compound & symmetry & functional & average volume per atom [Å3/atom] & observed \\
\hline
HfWO$_5$ & Pm & PBEsol & 13.6 & - \\
rocksalt vanadium mononitride & Fm-3m & GFN1-xTB (tight binding) & 8.3 & volume 8.82 Å³/atom (293 K, diffraction) \\